DFT results

Calculations on Cd4MgBeSe4Te2 (Pmm2) (at 3 GPa) with PBEsol yield a volume of 26.2 Å³/atom. Calculations on higher manganese silicide Mn4Si7 (+1.6% [001] uniaxial strain) with HSE06 yield a calculated smallest direct gap of 1.437 eV. In experiments on Mn4Si7 (P-4c2), the smallest direct gap is 0.9 eV (film, optical absorption). Calculations on SnGeTe3 (P-31m) with rVV10 yield a formation energy of -0.13 eV/atom. Calculations on Na2SiAsP (Ima2) with PBEsol+D3 yield a hole mass (harmonic mean over directions) of 1.067 m_e.